[PBEsol] YAsTe in P4/nmm, at the lattice parameters of ScAsTe: DOS within ~0.2 eV of E_F = 0.320 states/eV per atom
[PBEsol] Li2HgSiS3Se in Cm: atomic volume = 21.0 Å3/atom
[PBEsol] Hf2CoPdGe2 in P3m1: resistivity ρ at 300 K = 71.4 μΩ cm
[HSE06] BaSrCrTaO6 in F-43m, pressurized to 8 GPa (remark: not the ground state): calculated E_gap = 3.57 eV
[PET-OMat-S (machine-learned potential)] CaLu2S3 in P-3m1: E_form = -1.98 eV per atom
[PBEsol] LiRhS2 in P-3m1, +3% shear strain between [0001] and [1-100] (remark: without LO-TO splitting): top zone-centre optical mode = 341 cm⁻¹
[PET-OMAD-S (machine-learned potential)] RuPtP in F-43m: atomic volume = 14.2 Å3/atom
[PBEsol] ordered Sc0.25Ga0.25Al0.5N in P2/m: static dielectric constant ε_0 = 34.5
[LDA] NiBiIn4 in P4/mmm: C33 = 115.9 GPa, C44 = 6.16 GPa, Hill-averaged Poisson ratio = 0.396, polycrystalline longitudinal sound velocity = 3.181 km s⁻¹, isotropic aggregate V_S = 1.318 km s⁻¹, Θ_D (elastic) = 153.8 K
[HSE06] ScInCdAl in Pmmm: atomic volume = 20.4 Å3/atom
[PBEsol] MgS in P42/mnm: frequency of the lowest Γ-point optical mode (negative values denote imaginary frequencies) = 41.88 cm⁻¹, κ_l,avg (300 K) = 14.62 W/m·K, phonon thermal conductivity perpendicular to the c-axis at 300 K = 13.18 W/m·K, c-axis κ_lat at 300 K = 17.50 W/m·K, average lattice thermal conductivity of the isotopically pure crystal at 300 K = 15.01 W/m·K
[LDA] vacancy-ordered double perovskite Cs2HfBr6, initial symmetry I4/m: mean clamped-ion dielectric constant = 3.405, orientationally averaged refractive index in the long-wavelength limit = 1.845, birefringence n_∥ − n_⊥ relative to the optic axis = 0.000
[r2SCAN] ordered In0.6Al0.4N in I-4m2: E_form = -0.63 eV per atom
[PBE0] Pb2Ag2SeTeF2 in P4mm: atomic volume = 21.6 Å3/atom
[AM05] TiRu2Al in R-3m, at the lattice parameters of MnRu2Al: calculated E_gap = 0.00 eV
[MACE-MPA-0 (machine-learned potential)] SrGa2O4 in Pnma: bulk modulus K = 146 GPa
[rev-vdW-DF2] L12 Pt3Ge in Pm-3m: atomic volume = 15.6 Å3/atom
[PET-OMat-S+D3(BJ) (machine-learned potential)] RbBiSTe in R3m: atomic volume = 32.8 Å3/atom
[LDA] CaNi2LiZn2 in P-3m1: DOS within ~0.2 eV of E_F = 0.473 states/eV per atom
[r2SCAN] MnP-type PtGe in Pnma, +0.75% biaxial strain in the (100) plane: cell parameter a = 5.731 angstrom, lattice parameter b = 3.745 angstrom, c = 6.160 angstrom, volumetric mass density = 13.45 g/cm^3, mean nearest-neighbor separation = 2.481 angstrom, distance from germanium to the closest atom in its first coordination shell = 2.481 angstrom; vs expt.: PtGe (Pnma): a = 5.732, b = 3.701, c = 6.088 Å (diffraction, on the paper's own axes)
[r2SCAN0] black orthorhombic CsPbI3, -2.4% strain along [100], no Poisson relaxation: calculated E_g (direct) = 4.183 eV
[LDA] VPdSb in F-43m, pressurized to 2.5 GPa: atomic volume = 18.2 Å3/atom
[HSE06] BaPt2Zn2 in I4/mmm, shear strain of +3.38% between the [100] and [001] directions: DOS within ~0.2 eV of E_F = 0.275 states/eV per atom, E_strain = 2.908 meV atom⁻¹, shear stress σ_s = 1.263 GPa
[PBEsol] Li2ScMnSe4 in P2/m: atomic volume = 18.9 Å3/atom